* tetragonal Y3SiN4H (I4/mcm), (101) face: r2SCAN IP 4.67 eV
* monoclinic HgZn3Ga4As4Te4 (Pm): r²SCAN+rVV10 incompressibility 60 GPa
* monoclinic Mg4Ti3O10 (C2/c): HSE06 calculated minimum direct band gap 5.03 eV, density ρ 3.58 g/cm3, energy above the lowest-energy combination of other phases 30 meV atom⁻¹
* tetragonal SrRu2Sb2 (I4/mmm): r2SCAN incompressibility 87 GPa
* cubic hafnia (Pa-3): r2SCAN calculated minimum direct band gap 4.95 eV; vs lab value: HfO2 (monoclinic, P21/c): smallest direct gap = 5.61 eV (powder, 300 K, diffuse reflectance)
* Ti2WB6 (P6/mmm): r2SCAN density ρ 7.46 g/cm3, energy above the lowest-energy combination of other phases 49 meV atom⁻¹, atomisation energy per atom 6.85 eV atom⁻¹, Fermi-level density of states 0.27 per eV per atom
* monoclinic Ni10Ir5OsTe32 (C2): r2SCAN density ρ 8.26 g/cm3, energy above the lowest-energy combination of other phases 19 meV atom⁻¹, atomisation energy per atom 3.63 eV atom⁻¹, Fermi-level density of states 0.35 per eV per atom
* Ca3CdTa4O14 (R-3m): r2SCAN V/N 12.9 A^3/atom
* Cs4BeGa3Ti3O12(AsO4) (P1): HSE06 calculated E_gap 4.86 eV
* orthorhombic InAlN2 (Pmc21): r²SCANh calculated minimum direct band gap 2.48 eV, calculated Eg (with SOC) 2.48 eV, density ρ 5.57 g/cm3, energy above the lowest-energy combination of other phases 40 meV atom⁻¹; vs lab value: Al0.5In0.5N (alloy, wurtzite, P63mc): optical gap = 2.56 eV (film, sputtered on sapphire, degenerate n-type 10^20-10^21 cm-3, Burstein-Moss shifted)
* CuBe2AlS4 (Pc): r2SCAN incompressibility 93 GPa
* hexagonal Fe6GeTe3 (P63/m): r2SCAN density ρ 7.09 g/cm3, energy above the lowest-energy combination of other phases 129 meV atom⁻¹, atomisation energy per atom 3.85 eV atom⁻¹, Fermi-level density of states 0.41 per eV per atom
* SrMgTe2 (P2/m): r²SCAN+rVV10 ΔEf -1.44 eV atom⁻¹
* trigonal Ni2TiRe2TeO14 (P-31c): r²SCAN+U+rVV10 maximum local moment m_max 1.72 μ_B, spontaneous magnetization 0.00 T, energy advantage of parallel spin alignment over the best alternative arrangement -1 meV per magnetic atom
* monoclinic SnIrBr5 (P21): r2SCAN V/N 34.7 A^3/atom
* monoclinic AcRhSi3 (C2/m): r2SCAN V/N 18.9 A^3/atom